Simulation summary

* Mg4Te3Se (P-4m2): HSE06+D3 theoretical least direct gap 3.16 eV, theoretical band gap with spin-orbit coupling 2.88 eV, density 3.85 g/cm³, energy above competing phases 85 meV/atom
* CdMgTe2 (P-4m2): HSE06 theoretical least direct gap 2.33 eV
* In4AsP3 (Amm2): HSE06 theoretical least direct gap 1.04 eV, theoretical band gap with spin-orbit coupling 0.98 eV
* Cu2HgIn2S5 (Cm): r2SCANh theoretical least direct gap 0.62 eV, density 5.40 g/cm³, energy above competing phases 14 meV/atom
* CsAsSe3 (P21): HSE06 theoretical least direct gap 2.15 eV, theoretical band gap with spin-orbit coupling 2.06 eV
* wolframite-type magnesium tungsten oxide: HSE06 theoretical least direct gap 4.95 eV; vs measured: band gap 4.95 eV (77 K, excitation threshold of thermally stimulated luminescence)
* BiGa2S4 (P4/nnc): HSE06 theoretical least direct gap 3.43 eV
* copper tantalum telluride (Cu3TaTe4) (P-43m): HSE06 theoretical least direct gap 2.25 eV